Computed values

CaSnO3 [R-3], Ga substituting for Sn, 12.5% Ga by PBE0 => theoretical maximum bandgap in the neighbourhood of the Fermi energy 4.243 eV, theoretical HOMO-LUMO gap 0.988 eV, total magnetic moment per cell 1 μB, max. atomic spin moment m_s 0.155 μB [lab value: undoped CaSnO3 (R-3): band gap 4.4 eV (powder, optical absorption)]